{"compound": "Ac2OH4", "space_group": "R-3m, no. 166", "method": "HSE06", "energy of formation [eV per atom]": -1.24}
{"compound": "Pb4CdSe2Te3", "space_group": "I4mm, no. 107", "method": "HSE06", "energy of formation [eV per atom]": -0.48}
{"compound": "PtAg7", "space_group": "Fm-3m, no. 225", "method": "rMS-RPBEl", "remark": "doubtful: it includes the strain energy of another functional's geometry", "energy of formation [eV per atom]": 0.00}
{"compound": "KSbF6", "space_group": "Fm-3m, no. 225", "method": "PBEsol", "energy of formation [eV per atom]": -2.59}
{"compound": "CaMgGa4", "space_group": "P6/mmm, no. 191", "method": "PBEsol", "energy of formation [eV per atom]": -0.34}
{"compound": "Zr2S2SeTe", "space_group": "Pm, no. 6", "method": "PET-OMAD-S (machine-learned potential)", "remark": "doubtful: it includes the strain energy of another functional's geometry", "energy of formation [eV per atom]": -1.22}
{"compound": "LiNbIrGa", "space_group": "F-43m, no. 216", "method": "vdW-DF-C09", "energy of formation [eV per atom]": -0.57}
{"compound": "Sn3SeTe2", "space_group": "Immm, no. 71", "method": "PBEsol", "energy of formation [eV per atom]": -0.33}
{"compound": "SrAg2S2", "space_group": "I41/amd, no. 141", "method": "r2SCAN", "energy of formation [eV per atom]": -1.06}
{"compound": "Nb4Al3", "space_group": "P6/mmm, no. 191", "method": "PBEsol", "energy of formation [eV per atom]": -0.27}
{"compound": "TaPd6Bi", "space_group": "P4/mmm, no. 123", "method": "rSCAN", "remark": "doubtful: it includes the strain energy of another functional's geometry", "energy of formation [eV per atom]": -0.35}
{"compound": "Mg6SnSSe6", "space_group": "R3m, no. 160", "method": "r2SCAN", "energy of formation [eV per atom]": -1.31}
{"compound": "AlInSe3", "space_group": "R3m, no. 160", "method": "r2SCAN", "remark": "doubtful: it includes the strain energy of another functional's geometry", "energy of formation [eV per atom]": -0.79}
{"compound": "ZnTiN2", "space_group": "I-42d, no. 122", "method": "r2SCAN", "energy of formation [eV per atom]": -1.09}
{"compound": "MgMnCu4Zn2", "space_group": "P4/mmm", "method": "optPBE-vdW", "remark": "doubtful: it includes the strain energy of another functional's geometry", "energy of formation [eV per atom]": -0.03}
{"compound": "LiAl2", "space_group": "Fm-3m, no. 225", "method": "HSE06", "energy of formation [eV per atom]": 0.20}
{"compound": "Hf2MnAu9", "space_group": "P4/mmm", "method": "LDA", "remark": "doubtful: it includes the strain energy of another functional's geometry", "energy of formation [eV per atom]": -0.13}
{"compound": "ScHOSe", "space_group": "P21/m", "method": "PBEsol", "energy of formation [eV per atom]": -1.88}
{"compound": "Ga2Al3As4Sb", "space_group": "Imm2, no. 44", "method": "r2SCAN", "energy of formation [eV per atom]": -0.48}
{"compound": "Ti2MoPt", "space_group": "P4/mmm, no. 123", "method": "r2SCAN", "energy of formation [eV per atom]": -0.66}
{"compound": "Bi2Y2Te3S3", "space_group": "Pm, no. 6", "method": "r2SCAN+D3(BJ)", "energy of formation [eV per atom]": -1.16}
{"compound": "Sr2LaO3F", "space_group": "P4/nmm, no. 129", "method": "PBEsol", "energy of formation [eV per atom]": -3.01}
{"compound": "ZrTi2Pt", "space_group": "Ama2, no. 40", "method": "r2SCAN", "energy of formation [eV per atom]": -0.63}
{"compound": "Mg3BN3", "space_group": "P4/mmm, no. 123", "method": "LDA", "remark": "doubtful: it includes the strain energy of another functional's geometry", "energy of formation [eV per atom]": -1.09}
{"compound": "Fe2Co3PtNi2", "space_group": "Cmmm, no. 65", "method": "MS0", "remark": "doubtful: it includes the strain energy of another functional's geometry", "energy of formation [eV per atom]": -0.20}
{"compound": "MgNi2O3", "space_group": "Immm", "method": "PBEsol", "energy of formation [eV per atom]": -1.33}
{"compound": "CrMoB2", "space_group": "Amm2", "method": "LDA", "remark": "doubtful: it includes the strain energy of another functional's geometry", "energy of formation [eV per atom]": -0.52}
{"compound": "BaZrO3", "space_group": "I4/mcm, no. 140", "method": "MACE-MPA-0+D3(BJ) (machine-learned potential)", "energy of formation [eV per atom]": -3.47, "experiment": "BaZrO3 (Pm-3m): formation enthalpy = -1780 kJ/mol (298 K, Barin's thermochemical tables)"}
{"compound": "WPt2Se4Te2", "space_group": "Cm, no. 8", "method": "BEEF-vdW", "remark": "doubtful: it includes the strain energy of another functional's geometry", "energy of formation [eV per atom]": -0.18}
{"compound": "MgAgAs-type ErPdSb", "method": "PBEsol", "energy of formation [eV per atom]": -1.05}
{"compound": "Ag4InGaB2S8", "space_group": "C2, no. 5", "method": "MACE-MPA-0 (machine-learned potential)", "energy of formation [eV per atom]": -0.35}
{"compound": "TiMoInC", "space_group": "P63mc, no. 186", "method": "rev-vdW-DF2", "remark": "doubtful: it includes the strain energy of another functional's geometry", "energy of formation [eV per atom]": -0.45}